DFT results

formula & space group & case & theory & remark & result & lab value \\
\hline
SmBi$_3$O$_6$ & P2$_1$/c & - & r²SCAN & - & ΔE$_f$ -1.87 eV per atom & - \\
InN & F$\bar{4}$3m & Al interstitial & r²SCAN & - & Al–host binding energy for a single guest atom -1.21 eV; insertion voltage for a single Al atom -0.40 V; V(host + one Al atom) − V(host) 21.5 Å3; net spin moment change of the simulation cell after inserting one aluminum atom 0.00 μB & - \\
Y$_2$GaCrO$_6$ & P2$_1$/c & - & r²SCAN & - & shear modulus of elasticity 98 GPa; modulus of elasticity 254 GPa & - \\
orthorhombic ZnGeN$_2$ & - & - & r²SCAN+rVV10 & - & ρ 6.09 g/cm^3; energy relative to competing phases -238 meV per atom; cohesive energy per atom 4.21 eV per atom & - \\
GdBiSe$_3$ & R3m & - & HSE & - & computed smallest valence-to-conduction band separation at the same k-point 1.72 eV; computed electronic band gap E$_g$ with SOC included 0.97 eV & - \\
rock salt SrTe & - & - & r²SCAN+rVV10 & - & ρ 4.83 g/cm^3; energy relative to competing phases -338 meV per atom; cohesive energy per atom 4.26 eV per atom & density 4.83 g/cm³ (rock-salt), cohesive energy 660 kJ/mol (heats of formation) \\
Sb(BF$_4$)F$_4$ & P2$_1$/c & - & r²SCAN & - & mean atomic volume 14.9 Å³ per atom & - \\
MgPt & P2$_1$3 & - & r²SCAN & - & ΔE$_f$ -0.75 eV per atom & formation enthalpy -157 kJ/mol (give or take 0.022, at 298 K, by solution calorimetry) \\
La$_5$RhSb$_2$(0 1 1) & Pnma & - & r²SCAN & on (011) & dissociative adsorption barrier of gas-phase H$_2$O (r2SCAN) 0.00 eV & - \\
Sr$_8$CeZr$_7$O$_{24}$ & P$\bar{1}$ & - & r²SCAN0 & - & computed VBM–CBM gap 5.78 eV & - \\
Tl$_2$Cu$_2$SnTe$_4$ & Fmm2 & - & HSE06 with spin-orbit coupling where it matters, averaged at 300 K, over all directions & - & HSE06 mean hole effective mass m$_h$* 0.45 m₀ & - \\
Zr6NiGa2 & P-62m & element: Ni & r²SCAN & - & avg. screening shift (Ni 2p3/2) -0.16 eV & - \\
ordered Mg$_{0.4}$Cd$_{0.6}$Se & Cmc2$_1$ & - & HSE & - & magnetization M 0.00 μB/atom & - \\
HfIn$_{31}$Sn$_{16}$S$_{16}$ & P2 & - & r²SCAN+rVV10 & - & mean atomic volume 30.4 Å³ per atom & - \\
BaSrNiWO6 & P4/nmm & - & r²SCAN+U & - & B$_0$ 149 GPa & - \\
Zr$_2$InN(10$\bar{1}$0) & P6$_3$/mmc & - & RPBE & on (10−10), next to Zr & dissociation barrier of adsorbed H$_2$O (RPBE) 0.49 eV; RPBE transition-state energy for H$_2$O dissociation -0.061 eV; RPBE dissociative adsorption energy of H$_2$O (adjacent fragments) -1.58 eV & - \\